Calculated properties

formula	symmetry	system	functional	remark	result	lab value
CoCuSi2	#26	-	PET-OMat-S (machine-learned potential)	doubtful: it relaxed to a cell whose proportions differ from the given one's by over 8%; without LO-TO splitting	maximum zone-center phonon frequency (no LO-TO splitting) 401 cm^-1	-
Co3Al4 (001) surface	#12	13.5 Å film	DFT-PBEsol	-	surface energy σ 1.86 J/m²	-
M'-YTaO4	-	-	DFT-PBE	-	formation energy per atom -3.32 eV/atom	formation enthalpy = -2067 kJ/mol (M' monoclinic, powder, 298 K, oxide melt solution calorimetry with literature oxide enthalpies)
In6AlGaTe7S	Cm	-	DFT-PBEsol	-	formation energy per atom -0.32 eV/atom	-